Pt3NiGe2Si2 in Pm, uniaxial strain ε = -2.4% along [001] by r2SCAN => volume 14.9 Å3/atom
cubic Mg3P2 by PET-OMat-S (machine-learned potential) => volume 21.9 Å3/atom [experiment: volume 21.65 Å³/atom (diffraction)]
NiCu in P-6m2 by r2SCAN => volume 10.9 Å3/atom
WMo2CrN4 in P3m1 by PBE => average DOS within approximately ±0.2 eV of the Fermi level 0.496 states/eV per atom
Ga2TeSe in P42/mcm by PBE => heat of formation -0.33 eV/atom
SiGeSeS3 in P1 by PET-MAD-S 1.6 (machine-learned potential) => K0 26 GPa
RbNaH2O2 in Pm by PBEsol => me* 0.49 mₑ
CdTe by PET-OMAD-S+D3(BJ) (machine-learned potential) => volume 33.0 Å3/atom [experiment: volume 34.01 Å³/atom (diffraction)]
Mg2CaHgS4 in R3m by PBE => volume 20.2 Å3/atom
Sr2TiSnO6 in I4/m, -4.5% biaxial strain parallel to (100), zero out-of-plane strain by MACE-MPA-0 (machine-learned potential) => strain energy Es 70.61 meV per atom, average of the two in-plane principal stresses (tension taken as positive) -21.99 GPa
Y2O3 in P42/nnm by SCAN (remark: doubtful: it includes the strain energy of another functional's geometry) => E − E(P42/mcm) 139.1 meV per atom
Sc2AlGa3As6 in Cm, under an applied pressure of 1.5 GPa by PBE => volume 20.3 Å3/atom
WN in P63mc by PBEsol => K0 321 GPa [experiment: WN (P-6m2): bulk modulus 342 GPa (powder, hydrostatic volume compression)]
Al3AsSb2 in Imm2 by WC => directionally averaged hole effective mass (harmonic mean) 0.167 mₑ
Ga3Al2Sb5 in C2 by r2SCAN (remark: doubtful) => me* 0.16 mₑ
MoFeCo in Cmcm by PBE => heat of formation 0.00 eV/atom